Na₂Li₃CuO₄ (C2/m) / HSE06 hybrid DFT / calculated energy band gap 2.6 eV
ZrCl₂ (P1̄) / r²SCAN+D4 / maximum on-site magnetic moment 0.36 Bohr magnetons / Js 0.00 T / E(lowest non-FM order) − E(FM) -27 meV per magnetic atom
LiYbO₂ (C2/m) / r2SCAN meta-GGA / cell volume per atom 12 Å³/atom
CsXeF3 (P63/mmc) / r²SCANh / formation energy per atom -1.4 eV atom⁻¹
BaMg₂FeTe₄Br (I4/mcm) / DFT (PBE) / net magnetic moment μ 0.0 μB/atom
Sr5(BO3)3Cl (C2221) / an optimally tuned hybrid (PBE-based) / tuned fraction of short-range exact exchange 33.4 % / ⟨r²⟩ − ⟨r⟩² of the Wannier function used for tuning 1.10 Å²
Y₂Co₂SnC (Immm) / r2SCAN meta-GGA / formation energy per atom -0.4 eV atom⁻¹
CuGaGeS₄ (I4̄) / HSE06 hybrid DFT / bulk modulus K at the HSE06 level 46 GPa / G_HSE06 29 GPa / Young's modulus calculated with HSE06 72 GPa
LaPdSb (F4̄3m) / r²SCAN+rVV10 / net magnetic moment μ 0.0 μB/atom
NaRhGeO₄ (P2₁/m) / r2SCAN meta-GGA / net magnetic moment μ 0.0 μB/atom
La₃Pd₅Si (Imma) / r2SCAN meta-GGA / formation energy per atom -0.9 eV atom⁻¹
Gd₄MgZn (P4/mmm) / DFT (PBE) / maximum on-site magnetic moment 7.28 Bohr magnetons / Js 2.07 T / modulus of the electron spin polarization P(EF) 27 % / E(lowest non-FM order) − E(FM) 9 meV per magnetic atom
MnSb2O6 (P-31m) / r2SCAN meta-GGA / maximum on-site magnetic moment 4.32 Bohr magnetons / Js 0.00 T / E(lowest non-FM order) − E(FM) -5 meV per magnetic atom [lab value: saturation moment per atom = 0.5444 μB (powder, in a saturating field, 2.4 K, pulsed-field magnetisation up to 25 T); MnSb2O6 (P321): ordered moment = 4.6 μB (for Mn, at 2.6 K, by neutron diffraction, on a powder)]
cubic Cs₂ZrI₆ / r2SCAN meta-GGA / net magnetic moment μ 0.0 μB/atom
RbKO2 (Imm2) / r2SCAN meta-GGA / net magnetic moment μ 0.0 μB/atom
SrSm2BeO5 (I4/mcm) / r2SCAN meta-GGA / formation energy per atom -3.4 eV atom⁻¹